DFT results

formula	space group	case	method	remark	volume per atom [Å3/atom]	experiment
ordered CdW0.5Mo0.5O4	P2	[001] axis strained uniaxially by +1.2%	PBEsol	-	12	-
CoNi3Ge2Si2	Pm	+1.5% biaxial strain in the (001) plane	PBEsol	-	13	-
L12 Pt3Fe	Pm-3m	-	r²SCAN	not the ground state	15	volume 14.42 Å³/atom (diffraction)
Pt4GeSi3	Pm	-1% uniaxial strain along [100]	LDA	-	15	-
PbSnGe2	Pmn2_1	-	PET-OMat-S (machine-learned potential)	-	32	-
Ge9C	Cm	+3% isotropic strain within the (010) plane	GFN1-xTB (tight binding)	-	23	-
Ga2InAsSb2	I-4m2	[100] axis strained uniaxially by -0.5%	r²SCAN	-	29	-
Ga2Te5	I4/m	-	RPBE	-	38	-